{"formula": "KZnAs", "sg": "P63/mmc", "xc": "HSE06 with spin-orbit coupling", "calculated bandgap energy [eV]": 1.06}
{"formula": "dibromotrisulfane", "sg": "No. 13", "xc": "HSE06", "calculated bandgap energy [eV]": 2.20}
{"formula": "NaTaTe2", "sg": "P63/mmc", "xc": "HSE06+D3", "calculated bandgap energy [eV]": 0.84}
{"formula": "Ba2CuO2Br", "sg": "No. 166", "xc": "HSE06", "calculated bandgap energy [eV]": 3.86}
{"formula": "Sn4O(PO4)2", "sg": "No. 82", "xc": "HSE06", "calculated bandgap energy [eV]": 3.15}
{"formula": "BeAl2Te4", "sg": "No. 121", "xc": "r2SCAN+rVV10", "calculated bandgap energy [eV]": 1.68}
{"formula": "MgRhH2", "sg": "No. 123", "xc": "r2SCAN", "calculated bandgap energy [eV]": 0.00}
{"formula": "TaVTe", "sg": "No. 129", "case": "no spin", "xc": "r2SCAN+rVV10", "calculated bandgap energy [eV]": 0.00}
{"formula": "ZnN2H4Te", "sg": "No. 4", "xc": "r2SCAN+rVV10", "calculated bandgap energy [eV]": 2.82}
{"formula": "La2ThO4F2", "sg": "P-3m1", "xc": "HSE06", "calculated bandgap energy [eV]": 6.04}
{"formula": "Pb2ThSe4", "sg": "No. 122", "xc": "HSE06", "calculated bandgap energy [eV]": 1.98}
{"formula": "InSiS", "sg": "No. 166", "xc": "HSE06", "calculated bandgap energy [eV]": 1.93}
{"formula": "Sc2Te3", "sg": "Immm", "xc": "HSE06", "calculated bandgap energy [eV]": 0.58}
{"formula": "BeUO4", "sg": "No. 141", "xc": "DD-r2SCANH with spin-orbit coupling", "calculated bandgap energy [eV]": 2.40}
{"formula": "ordered W0.5Mo0.5Se2", "sg": "No. 187", "xc": "HSE06", "calculated bandgap energy [eV]": 1.69, "observed": "W0.5Mo0.5Se2 (monolayer, P63/mmc): optical gap = 1.57 eV (monolayer, 300 K, photoluminescence)"}
{"formula": "Na2ZnTiO4", "sg": "No. 13", "xc": "DD-r2SCANH with spin-orbit coupling", "calculated bandgap energy [eV]": 5.70}
{"formula": "LaPtSb", "sg": "No. 216", "xc": "QSGW", "calculated bandgap energy [eV]": 0.68}
{"formula": "CoMoN2", "sg": "No. 187", "xc": "r2SCAN", "calculated bandgap energy [eV]": 0.00}
{"formula": "K4Li3Be3(BF4)F12", "sg": "No. 9", "xc": "HSE06", "calculated bandgap energy [eV]": 9.07}
{"formula": "lead(II) titanate", "sg": "No. 38", "xc": "r2SCAN+rVV10", "calculated bandgap energy [eV]": 2.25}
{"formula": "CsI", "sg": "Fm-3m", "xc": "r2SCAN", "calculated bandgap energy [eV]": 4.48, "observed": "CsI (Pm-3m): band gap = 6.2 eV"}
{"formula": "Li10Ti2Si3O15", "sg": "Cmc21", "xc": "HSE06", "calculated bandgap energy [eV]": 5.49}
{"formula": "TiGe2TeF6", "sg": "P1", "xc": "HSE06", "calculated bandgap energy [eV]": 1.46}
{"formula": "Ba2SrAsN", "sg": "No. 63", "xc": "HSE06", "calculated bandgap energy [eV]": 1.40}